First-principles data

| crystal | symmetry | case | method | remark | result | expt. |
|---|---|---|---|---|---|---|
| AsMn2Na2Sb | P4mm | - | PET-OMat-S (machine-learned potential) | doubtful: it relaxed to a cell whose proportions differ from the given one's by over 8% | Hill shear modulus 16.71 GPa; Young's modulus E in the Hill approximation 43.81 GPa; polycrystalline Poisson's ratio ν (Hill average) 0.311; isotropic aggregate VP 3.558 km s⁻¹; isotropic aggregate VS 1.864 km s⁻¹; Debye temperature ΘD from the average sound velocity 227.6 K | - |
| c-BN | - | under biaxial strain of -1.6% in the (001) plane | GFN1-xTB (tight binding) | - | volume 5.8 Å³/atom | unstrained BN (F-43m): volume = 5.91 Å³/atom (diffraction) |